DFT results

According to r²SCAN, TiTaCo2Al4 (Pmm2) (+1.5% biaxial strain in the (010) plane) has a unit-cell parameter a of 2.931 Å, a lattice parameter b of 4.269 Å, a c lattice constant of 9.103 Å, a density of 6.628 g/cm3, an average nearest-neighbor distance of 2.521 Å and a minimum first-shell distance around Al of 2.435 Å. According to r²SCAN, KCd2Mg2As3 (R-3m) (remark: doubtful: the gap is so narrow that the bands may be inverted) has a CBM effective mass of 0.04 m_e. At the GGA-PBEsol level, NiCuSn (Imma) (at 4.5 GPa) shows an average DOS within approximately ±0.2 eV of the Fermi level of 0.597 states/eV per atom. In experiments on K2PuCl6 (C2/m), the volume is 31.14 Å³/atom (diffraction). At the HSE level, K2PuCl6 (P-3m1) shows a volume per atom of 31 Å3/atom. Experiment gives GdNaS2 (R-3m) a saturation moment per atom of 1.8 μB (powder, 0.5 K, SQUID magnetometry). At the MS1 level, GdNaS2 (R-3m) shows a net magnetization of 1.8 μB per atom. At the MACE-MPA-0 (machine-learned potential) level, TaNb3Mo3Al (R3) (+0.75% biaxial strain in the (11-20) plane) shows a volume per atom of 17 Å3/atom. At the CHGNet 0.3.0 (machine-learned potential) level, HgZn3S4 (P3m1) shows a volume per atom of 22 Å3/atom. At the r²SCAN+SOC level, LaCuAl4Ge2 (R-3m) shows a volume per atom of 20 Å3/atom.